Computed values

Ca2Au2Pb (P4/mbm, #127) by PBEsol → volume 24.3 Å^3/atom; vs experiment: volume 24.72 Å³/atom (293 K, diffraction)
HfZrN2 (P4/mmm, #123) by PET-OMAD-S (machine-learned potential) → enthalpy of formation -1.96 eV per atom